Calculated properties

AM05 predicts that cubic FeCo₂Si [Fm3̄m, cubic] has a ΔHf of -0.42 eV atom⁻¹. Experiment gives it a formation enthalpy of -154 kJ/mol (powder, 298 K, high-temperature direct synthesis calorimetry). DFT (r2SCAN) gives rhombohedral Ga₃BP₄ [R3m, rhombohedral] (+2% [0001] uniaxial strain, lateral dimensions fixed) an energy relative to the unstrained structure of 5.047 meV/atom and a uniaxial normal stress (compression negative) of 4.395 GPa. optB88-vdW gives monoclinic Tl₅Cl₂Br₃ [C2/m, monoclinic] a cell volume per atom of 36.2 Å3/atom. TASK gives tetragonal In₂SbP [P4̄m2, tetragonal] a harmonic mean of the directional hole effective masses of 0.102 mₑ.